First-principles data

Compound; Symmetry; System; Functional; Result; experiment
nickel monosilicide; Pmmn; -; GGA-PBE; volume 11.7 Å³ per atom; NiSi (Pnma): volume 12.10 Å³/atom (diffraction)
MgO; F-43m; (110) surface, 4.9 Å film; r2SCAN+D4; electron affinity 2.45 eV; MgO (Fm-3m): electron affinity 1 eV